Calculated properties

crystal	space group	lab value	theory	E_f [eV atom⁻¹]
orthorhombic VAsO4F	P2_12_12_1	-	r²SCAN+U+rVV10	-1.9
monoclinic CuZnV2O6	C2	-	r²SCAN+U	-1.9
Mn2FeAl3	P-3m1	-	DFT-PBEsol	-0.2
tetragonal Li4AgNiO3	P4/mmm	-	DFT-r2SCAN	-1.4
tetragonal YCr2Si2	I4/mmm	-	DFT-r2SCAN	-0.6
orthorhombic SrNi5P3	Cmcm	-	DFT-r2SCAN	-0.8
LiSrCuO2	I4/mmm	-	DFT-r2SCAN	-1.8
monoclinic Ga3S7	Pc	-	r²SCAN+rVV10	-0.6
Mo9Ge	P-1	-	DFT-r2SCAN	0.0
triclinic YMoSe3	P-1	-	r²SCAN+rVV10	-1.3
LaNiInRuO6	Pc	-	r²SCAN+U	-2.0
monoclinic Cu2ZnAs2	C2	-	r²SCAN+rVV10	-0.1
Sr4Cr3O10	I4/mmm	-	DFT-r2SCAN	-2.7
Ge2Se5	P2/c	-	r²SCAN+rVV10	-0.2
trigonal CrBi3As	P3	-	r²SCAN+rVV10	-0.1
Heusler Co2FeGe	Fm-3m	formation enthalpy = -46 kJ/mol (give or take 0.022, at 298 K, by direct synthesis calorimetry)	DFT-r2SCAN	-0.2
chalcopyrite LiGaTe2	-	-	DFT-HSE06	-0.8
triclinic GeSb2S7	P1	-	r²SCAN+rVV10	-0.2
monoclinic Ga(CO3)F	P2_1/c	-	r²SCAN+rVV10	-1.9
half-Heusler LuPtSb	F-43m	-	r²SCAN+rVV10	-1.3
TaRh	P4/mmm	-	DFT-r2SCAN	-0.5
cubic CoNi3Si8	Pm-3m	-	DFT-r2SCAN	-0.4
orthorhombic CaTiRhAgBi3	Pmm2	-	DFT-r2SCAN	-0.5
tetragonal LaNbO	P4/nmm	-	DFT-r2SCAN	-2.0